Compound & Symmetry & Theory & Remark & Result & measured \\
\hline
Ag1 Cl3 K1 & C2/c, monoclinic & BEEF-vdW & doubtful: it relaxed to a cell whose proportions differ from the given one's by over 8% & VRH shear modulus G 4.96 GPa; VRH Young's modulus 13.32 GPa; Poisson's ratio (Voigt–Reuss–Hill average) 0.343; longitudinal wave speed c_L in a polycrystal 2.781 km s⁻¹; speed of sound (shear waves, polycrystal) 1.360 km s⁻¹; Debye temperature from elastic constants 144.2 K & - \\
As4 In4 Mg3 Se4 Zn1 & R3m, rhombohedral & PET-OMat-S (machine-learned potential) & - & VRH shear modulus G 21.35 GPa; VRH Young's modulus 55.56 GPa; elastic stiffness coefficient c11 82.58 GPa; elastic stiffness coefficient c12 33.58 GPa; elastic stiffness coefficient c13 26.62 GPa; elastic stiffness coefficient c33 80.63 GPa & - \\
Pt2 S4 Te2 V1 & C2/m, monoclinic & rVV10 & - & VRH shear modulus G 19.03 GPa; VRH Young's modulus 49.84 GPa; max. atomic spin moment m_s 1.317 μ_B; Poisson's ratio (Voigt–Reuss–Hill average) 0.309 & - \\
Cd2HgO3 & Imm2 & LDA & - & VRH shear modulus G 7.99 GPa; VRH Young's modulus 23.42 GPa; Poisson's ratio (Voigt–Reuss–Hill average) 0.465; longitudinal wave speed c_L in a polycrystal 3.887 km s⁻¹; speed of sound (shear waves, polycrystal) 0.996 km s⁻¹; Debye temperature from elastic constants 133.6 K & - \\
Cd2 Pb2 Se5 Sn1 & R-3m, rhombohedral & PET-OMAD-S (machine-learned potential) & - & VRH shear modulus G 21.01 GPa; VRH Young's modulus 55.98 GPa; elastic stiffness coefficient c11 80.89 GPa; elastic stiffness coefficient c12 39.60 GPa; elastic stiffness coefficient c13 46.07 GPa; elastic stiffness coefficient c33 74.98 GPa & - \\
Co3 Fe2 Si3 & Amm2, orthorhombic & PET-OMat-S (machine-learned potential) & - & VRH shear modulus G 91.08 GPa; VRH Young's modulus 238.2 GPa; highest Gamma-point phonon wavenumber of the calculated cell 431.4 1/cm; Poisson's ratio (Voigt–Reuss–Hill average) 0.307; longitudinal wave speed c_L in a polycrystal 6.744 km s⁻¹; speed of sound (shear waves, polycrystal) 3.556 km s⁻¹ & - \\
La4B2O5 & C2/m & SevenNet-l3i5 (machine-learned potential) & - & VRH shear modulus G 49.16 GPa; VRH Young's modulus 128.1 GPa; highest Gamma-point phonon wavenumber of the calculated cell 1375 1/cm; Poisson's ratio (Voigt–Reuss–Hill average) 0.302; longitudinal wave speed c_L in a polycrystal 5.041 km s⁻¹; speed of sound (shear waves, polycrystal) 2.683 km s⁻¹ & - \\
Te5S & P1 & LDA & - & VRH shear modulus G 20.43 GPa; VRH Young's modulus 51.39 GPa; highest Gamma-point phonon wavenumber of the calculated cell 205.2 1/cm; Poisson's ratio (Voigt–Reuss–Hill average) 0.258 & - \\
Ta5MoIr6 & Pm & MACE-MPA-0 (machine-learned potential) & - & VRH shear modulus G 98.41 GPa; VRH Young's modulus 264.0 GPa; highest Gamma-point phonon wavenumber of the calculated cell 174.7 1/cm; ΔH_mix relative to MoIr (Pmma) and TaIr (Pmma) 3.457 meV atom⁻¹; Poisson's ratio (Voigt–Reuss–Hill average) 0.342; longitudinal wave speed c_L in a polycrystal 4.676 km s⁻¹ & - \\
Cd2 Cs2 Cu2 S1 Se3 & Cm, monoclinic & HSE06 & - & VRH shear modulus G 6.00 GPa; VRH Young's modulus 16.16 GPa; Poisson's ratio (Voigt–Reuss–Hill average) 0.347; longitudinal wave speed c_L in a polycrystal 2.294 km s⁻¹; speed of sound (shear waves, polycrystal) 1.110 km s⁻¹; Debye temperature from elastic constants 119.2 K & - \\
La5 S1 Se3 Tl1 & Cm, monoclinic & PET-MAD-S 1.6 (machine-learned potential) & - & VRH shear modulus G 31.41 GPa; VRH Young's modulus 81.53 GPa; highest Gamma-point phonon wavenumber of the calculated cell 217.8 1/cm; ΔH_mix relative to La₅TlSe₄ (I4/m) and La₅TlS₄ (I4/m) 3.761 meV atom⁻¹; Poisson's ratio (Voigt–Reuss–Hill average) 0.298; longitudinal wave speed c_L in a polycrystal 4.030 km s⁻¹ & - \\
Pd4Cu5 & Immm & PET-MAD-S 1.6 (machine-learned potential) & - & VRH shear modulus G 54.88 GPa; VRH Young's modulus 147.0 GPa; Poisson's ratio (Voigt–Reuss–Hill average) 0.339; longitudinal wave speed c_L in a polycrystal 4.646 km s⁻¹; speed of sound (shear waves, polycrystal) 2.293 km s⁻¹; Debye temperature from elastic constants 324.8 K & - \\
Al1 Ca1 Ga2 Mg1 & I-4m2, tetragonal & PET-OMat-S (machine-learned potential) & - & VRH shear modulus G 33.04 GPa; VRH Young's modulus 81.36 GPa; elastic stiffness coefficient c11 85.88 GPa; elastic stiffness coefficient c12 32.60 GPa; elastic stiffness coefficient c13 29.28 GPa; elastic stiffness coefficient c33 100.5 GPa & - \\
orthorhombic platinum monosilicide & Pnma, orthorhombic & MACE-MPA-0 (machine-learned potential) & - & VRH shear modulus G 66.10 GPa; VRH Young's modulus 178.0 GPa; Poisson's ratio (Voigt–Reuss–Hill average) 0.346; longitudinal wave speed c_L in a polycrystal 4.799 km s⁻¹; speed of sound (shear waves, polycrystal) 2.327 km s⁻¹; Debye temperature from elastic constants 314.4 K & - \\
Hg1 Te6 Zn5 & P31m, trigonal & MACE-MPA-0+D3(BJ) (machine-learned potential) & - & VRH shear modulus G 18.49 GPa; VRH Young's modulus 49.48 GPa; highest Gamma-point phonon wavenumber of the calculated cell 187.1 1/cm; ΔH_mix relative to ZnTe (P63mc) and HgTe (P63mc) 2.285 meV atom⁻¹; Poisson's ratio (Voigt–Reuss–Hill average) 0.338; longitudinal wave speed c_L in a polycrystal 3.537 km s⁻¹ & - \\
SrRuO₃ (monostrontium ruthenate) & R-3m, rhombohedral & SevenNet-0 (machine-learned potential) & - & VRH shear modulus G 16.03 GPa; VRH Young's modulus 45.85 GPa; elastic stiffness coefficient c11 159.1 GPa; elastic stiffness coefficient c12 83.49 GPa; elastic stiffness coefficient c13 83.08 GPa; elastic stiffness coefficient c33 171.0 GPa & SrRuO3 (Pnma): shear modulus 60.1 GPa (sound velocities), Young's modulus 161 GPa (sound velocities) \\
As3 Bi1 F4 Sr4 Zn4 & I4mm, tetragonal & PBEsol & - & VRH shear modulus G 26.60 GPa; VRH Young's modulus 68.70 GPa; highest Gamma-point phonon wavenumber of the calculated cell 312.9 1/cm; ΔH_mix relative to SrZnBiF (P4/nmm) and SrZnAsF (P4/nmm) 13.70 meV atom⁻¹; Poisson's ratio (Voigt–Reuss–Hill average) 0.291; longitudinal wave speed c_L in a polycrystal 3.897 km s⁻¹ & - \\
N1 Ti1 Zr5 & Cm, monoclinic & PET-OMat-S (machine-learned potential) & - & VRH shear modulus G 44.98 GPa; VRH Young's modulus 117.6 GPa; highest Gamma-point phonon wavenumber of the calculated cell 479.1 1/cm; ΔH_mix relative to Zr₆N (P-31m) and Ti₆N (P-31m) 24.00 meV atom⁻¹; Poisson's ratio (Voigt–Reuss–Hill average) 0.307; longitudinal wave speed c_L in a polycrystal 5.101 km s⁻¹ & - \\
B4 Co3 Ni1 & Cm, monoclinic & SevenNet-l3i5 (machine-learned potential) & - & VRH shear modulus G 99.50 GPa; VRH Young's modulus 269.1 GPa; highest Gamma-point phonon wavenumber of the calculated cell 695.5 1/cm; ΔH_mix relative to NiB (Cmcm) and CoB (Cmcm) 18.25 meV atom⁻¹; Poisson's ratio (Voigt–Reuss–Hill average) 0.352; longitudinal wave speed c_L in a polycrystal 7.682 km s⁻¹ & - \\
Co1 Pt3 Se6 & R-3, rhombohedral & PET-OMat-S (machine-learned potential) & - & VRH shear modulus G 19.80 GPa; VRH Young's modulus 53.28 GPa; elastic stiffness coefficient c11 123.5 GPa; elastic stiffness coefficient c12 53.78 GPa; elastic stiffness coefficient c13 37.79 GPa; elastic stiffness coefficient c33 58.25 GPa & - \\
Ga2 Lu3 Ni2 Sc1 & I4mm, tetragonal & SevenNet-0 (machine-learned potential) & - & VRH shear modulus G 20.73 GPa; VRH Young's modulus 56.70 GPa; highest Gamma-point phonon wavenumber of the calculated cell 163.2 1/cm; ΔH_mix relative to Sc₂NiGa (P4/mmm) and Lu₂NiGa (P4/mmm) 4.307 meV atom⁻¹; Poisson's ratio (Voigt–Reuss–Hill average) 0.368; longitudinal wave speed c_L in a polycrystal 3.313 km s⁻¹ & - \\
Y2Pt6Al & C2/m & PET-MAD-S 1.6 (machine-learned potential) & - & VRH shear modulus G 50.94 GPa; VRH Young's modulus 137.5 GPa; Poisson's ratio (Voigt–Reuss–Hill average) 0.350; longitudinal wave speed c_L in a polycrystal 3.957 km s⁻¹; speed of sound (shear waves, polycrystal) 1.903 km s⁻¹; Debye temperature from elastic constants 242.8 K & - \\
In6GaP3As4 & R3m & MACE-MPA-0+D3(BJ) (machine-learned potential) & - & VRH shear modulus G 23.96 GPa; VRH Young's modulus 63.94 GPa; elastic stiffness coefficient c11 104.3 GPa; elastic stiffness coefficient c12 48.20 GPa; elastic stiffness coefficient c13 39.88 GPa; elastic stiffness coefficient c33 114.0 GPa & - \\
Cu2 Ge1 Sn1 Y2 & P3m1, trigonal & MACE-MPA-0 (machine-learned potential) & - & VRH shear modulus G 52.31 GPa; VRH Young's modulus 129.7 GPa; elastic stiffness coefficient c11 156.6 GPa; elastic stiffness coefficient c12 55.98 GPa; elastic stiffness coefficient c13 53.42 GPa; elastic stiffness coefficient c33 116.4 GPa & - \\